Simulation summary

Compound	Symmetry	Case	experimental value	Functional	Calculated band gap [eV]
tetragonal CdSiP2 (cadmium silicon phosphide)	I-42d, no. 122	+3.6% uniaxial strain parallel to [110]	unstrained CdSiP2 (I-42d): band gap = 2.2 eV	RS-DDH	1.68